{"compound": "TaSn3Se8", "space_group": "P2/m", "method": "PBE+D3(BJ)", "volume [Å³ per atom]": 25.0}
{"compound": "GaSb (gallium(III) antimonide)", "method": "DFT (LDA)", "volume [Å³ per atom]": 27.8}
{"compound": "NbBiK2O6", "space_group": "Fm-3m", "method": "HSE06@PBE", "calculated smallest direct gap [eV]": 1.808}
{"compound": "SnZnSc2O6", "space_group": "P-6m2", "method": "GW (G₀W₀@PBE)", "calculated smallest direct gap [eV]": 2.004}
{"compound": "ordered Cd0.8Hg0.2S0.4Te0.6", "space_group": "Cm", "method": "MACE-MPA-0 (machine-learned potential)", "bulk modulus [GPa]": 38}
{"compound": "GeSi2O6", "space_group": "C2", "method": "GW (G₀W₀@PBE)", "calculated band gap [eV]": 7.94}
{"compound": "GaSc2YN4", "space_group": "P2/m", "method": "GW (G₀W₀@PBE)", "calculated smallest direct gap [eV]": 1.178}
{"compound": "GeO2 (germanium oxide)", "space_group": "I4/mmm", "method": "DFT-PBEsol", "volume [Å³ per atom]": 21.3, "measured": "GeO2 (P42/mnm): volume 9.26 Å³/atom (diffraction)"}
{"compound": "CrBaO2", "space_group": "P4/mmm", "system": "biaxial ε_∥ = -1%, (001) plane", "method": "DFT-PBE", "volume [Å³ per atom]": 15.4}
{"compound": "In3P2As", "space_group": "Imm2", "method": "PET-OMat-S+D3(BJ) (machine-learned potential)", "shear modulus (Hill average) [GPa]": 28.88, "Young's modulus (Hill average) [GPa]": 74.76, "Poisson's ratio (Hill average)": 0.294, "Vickers hardness (empirical estimate) [GPa]": 4.361, "longitudinal speed of sound in a polycrystal [km/s]": 4.443, "transverse speed of sound in a polycrystal [km/s]": 2.398}
{"compound": "V2SeO4F2", "space_group": "Imma", "method": "DFT-r2SCAN", "net magnetic moment [μB per atom]": 0.44}
{"compound": "NiPdSi4", "space_group": "R-3m", "method": "MACE-MPA-0 (machine-learned potential)", "remark": "without LO-TO splitting", "highest zone-center phonon frequency [cm⁻¹]": 320}
{"compound": "HfCuLi2NaSe4", "space_group": "P-42m", "method": "DFT-HSE06", "calculated band gap [eV]": 3.28}
{"compound": "SnPbHf2O6", "space_group": "Amm2", "system": "-1% biaxial strain in the (010) plane", "method": "DFT (LDA)", "volume [Å³ per atom]": 13.5}
{"compound": "NiAs-type nickel bismuthide", "system": "-1% uniaxial deformation along [0001]", "method": "DFT (LDA)", "volume [Å³ per atom]": 18.4}
{"compound": "Sn2ZrSr3O9", "space_group": "Cmmm", "method": "DFT-r2SCAN", "density [g/cm³]": 5.928, "mean distance to the nearest neighbour [Å]": 2.198, "lattice constant a [Å]": 5.782, "lattice constant b [Å]": 17.35, "lattice constant c [Å]": 4.108, "mean distance from the Sr site to its 12 nearest neighbours [Å]": 2.896}